Calculations on monoclinic SnAgTeO₆ (#15) with DFT-r2SCAN yield a volume of 13.0 Å³ per atom.

Calculations on tetragonal AlMgLa₂N (#123) with DFT-r2SCAN yield a volume of 23.3 Å³ per atom.

Calculations on monoclinic Al₂Sr₂Si (#12) with DFT-r2SCAN yield a volume of 27.9 Å³ per atom.

Calculations on tetragonal BiLa₇Sb₂N₂ (#139) with r2SCAN+rVV10 yield a volume of 28.1 Å³ per atom.

With DFT-r2SCAN, we obtain for monoclinic CuP₃O₈ (#12) a volume of 12.2 Å³ per atom.

Experimentally, K2Ni(CO3)2·4H2O (P21/c) has a volume of 10.17 Å³/atom (293 K, diffraction). Calculations on monoclinic K₂Ni(CO₃)₂·4H₂O (#14) with r2SCAN+U+rVV10 yield a volume of 9.8 Å³ per atom.

Calculations on orthorhombic GaCaSrSi (#38) with DFT-r2SCAN yield a volume of 27.3 Å³ per atom.

Calculations on Mg2AgIn (I4/mmm) with DFT-r2SCAN yield a volume of 20.2 Å³ per atom.

Calculations on monoclinic Sm₂(C₄O₄)₃·4H₂O (#14) with r2SCAN+rVV10 yield a volume of 10.1 Å³ per atom.

Calculations on trigonal VMgCaF₆ (#163) with r2SCAN+U yield a volume of 13.0 Å³ per atom.

With DFT-r2SCAN, we obtain for La2Y (Pnma) a volume of 37.1 Å³ per atom.

With DFT-r2SCAN, we obtain for HfZrZn2Ga (Amm2) a volume of 17.3 Å³ per atom.